B₃Ba₆BiS₁₂ in P2₁/c (structure relaxed with r2SCAN+rVV10) was studied in PBE0, where its calculated energy band gap equals 4.17 eV.
Measurements on CdCu2GeS4 (Pmn21) find a band gap of 2.05 eV (orthorhombic). Within r2SCAN0, wurtzstannite CdCu₂GeS₄ is found to have a calculated E_g (direct) of 2.71 eV.
Experiment gives NiO6Ta2 (P42/mnm) an ordered moment of 1.93 μB (tri-rutile, for Ni, 2 K, neutron powder diffraction). trirutile-type NiO₆Ta₂ was studied in r2SCAN+rVV10, where its spin moment per Ni atom equals 1.65 μB.
Within HSE06, C15 Co₂Zr is found to have a spin moment per Zr atom of 0.57 μB and a spin moment per Co atom of 2.03 μB.